We ran PBEsol+D3 on B1 BaS and found that its incompressibility is 47 GPa. As measured, BaS (Fm-3m) has a bulk modulus of 39.42 GPa (powder). When Zn6Te3S2Se (P-4m2) is calculated with PET-OMAD-S (machine-learned potential), the incompressibility is 58 GPa. We ran DFT-LDA on diamond-cubic Ge (Fd-3m) and found that its incompressibility is 69 GPa. Measurements on Ge (Fd-3m) find a bulk modulus of 75 GPa (4-coordinated). We ran PET-OMat-S (machine-learned potential) on Al₂GaIn₂As₅ (No. 160) and found that its incompressibility is 57 GPa. We ran MACE-MPA-0 (machine-learned potential) on RuHfTi₄C₂N₄ (No. 5) and found that its incompressibility is 228 GPa. When SnTlCsF₆ (No. 156) is calculated with DFT (PBE), the incompressibility is 9 GPa. We ran PET-OMat-S (machine-learned potential) on Sn₂GeSi₂₁ (No. 8) and found that its incompressibility is 79 GPa. We ran DFT (PBEsol) on Ti4CdAlC2 (P-6m2) and found that its incompressibility is 137 GPa. We ran DFT (PBE) on AlGaNP (No. 160) and found that its incompressibility is 101 GPa. When Al₃GaAs₂Sb₂ (No. 6) is calculated with SevenNet-0 (machine-learned potential), the incompressibility is 53 GPa. When Al6P2As3Sb (Cm) is calculated with PET-MAD-S 1.6 (machine-learned potential), the incompressibility is 68 GPa. We ran r2SCAN meta-GGA on cubic InN and found that its incompressibility is 140 GPa. Experimentally, InN (wurtzite, P63mc) has a bulk modulus of 144 GPa (X-ray diffraction). When Ti2GeSiO8 (C2) is calculated with MACE-MPA-0 (machine-learned potential), the incompressibility is 17 GPa. We ran rev-vdW-DF2 on ZrSnS2Se2 (Pm) and found that its incompressibility is 31 GPa. We ran MACE-MPA-0 (machine-learned potential) on Ga₂InAlO₆ (No. 8) and found that its incompressibility is 132 GPa. We ran PET-OMat-S (machine-learned potential) on HfTiCrN₃ (No. 107) and found that its incompressibility is 240 GPa.